Computed values

AgInTe2 in I-42d (-0.8% biaxial strain in the (100) plane) was studied in GW (G0W0 from HSE06), where its calculated energy band gap equals 1.10 eV. Experiment gives unstrained AgInTe2 (I-42d) a band gap of 0.96 eV.
TiF in R-3m (at 1.5 GPa) was studied in DFT (LDA), where its calculated energy band gap equals 0.00 eV.